First-principles data

formula; symmetry; case; theory; remark; net magnetic moment [μB per atom]; measured
UNCl; P4/nmm; +3% uniaxial strain along [001]; v2-sregTM; -; 0.67; -
Mn6FeInO2; Fm-3m; -; r2SCAN; -; 2.50; -
InCrGaF6; C2; -; r2SCAN+rVV10; -; 0.44; -
Cr4N3; I4/mmm; -; PBEsol; doubtful; 0.22; -
Mo2VTe6; C2/m; -; r2SCAN+rVV10; -; 0.22; -
UAg2; Cmcm; -; rVV10; -; 1.05; -
UPd2Si2; I4/mmm; (001)-plane biaxial strain: +2.4%; LDA+SOC; -; 0.00; -
SrV2MoO8; C2/m; (010)-plane biaxial strain: -0.75%; PBEsol; -; 0.14; -
C12H24MnN6O2S4; P21/c; at 4 GPa; Hartree-Fock; -; 0.10; -
RbCrS2O8; P-3; -; OFR2; -; 0.25; saturation moment per atom 0.25 μB (powder, 1.8 K, magnetisation against field)
alpha-NiMoO4; C2/m; +2.4% biaxial strain in the (100) plane, other dimensions held; r2SCAN; -; 0.33; -
PuGa2; P6/mmm; -; rev-vdW-DF2; -; 1.85; -